Calculated properties

Compound	Symmetry	Case	observed	Functional	Remark	Optical index n	Optical anisotropy Δn
AlYO₃	Pnma, no. 62	-	refractive index 1.97 (mean index), size of the birefringence 0.017 (single crystal, at 589 nm)	DFT-LDA	of the electrons alone, at long wavelengths	2.03	0.0369
rock-salt BaO	Fm-3m	on the r2SCAN structure	refractive index 1.98 (rock-salt, at 589 nm)	r2SCAN with independent particles and G0W0's gap, at 589 nm	-	1.92	0.000
Na2WO4	Fd-3m	-	refractive index 1.679 (powder, at 589 nm, grain immersion)	GGA-PBE	of the electrons alone, at long wavelengths	1.67	0.000
Ba3ZnSb2O9	P63/mmc	-	-	BLYP	of the electrons alone, at long wavelengths	2.08	0.0496